Simulation summary

Crystal	Space group	Theory	Remark	Result	experiment
L10 TiRh	-	r²SCANh	-	spin contribution to the Ti magnetic moment 0.81 Bohr magnetons	-
tetragonal ZnTa2O6 (zinc tantalate)	P42/mnm, no. 136	revPBE	of the electrons alone, at long wavelengths	real part of the refractive index 2.35; optical anisotropy Δn 0.0772	-
D023 hafnium trialuminide	I4/mmm, no. 139	PET-MAD (a learned potential that was trained on r²SCAN), at its own relaxed structure and not DFT's	-	formation energy -0.42 eV atom⁻¹	formation enthalpy -148 kJ/mol (powder, 300 K, high-temperature direct drop calorimetry)
jadarite (NaLiHSiB3O8)	-	revPBE	-	length of lattice vector a 6.933 Å; cell parameter along the b axis 14.178 Å; c 7.919 Å; crystallographic angle β 124.52 °	-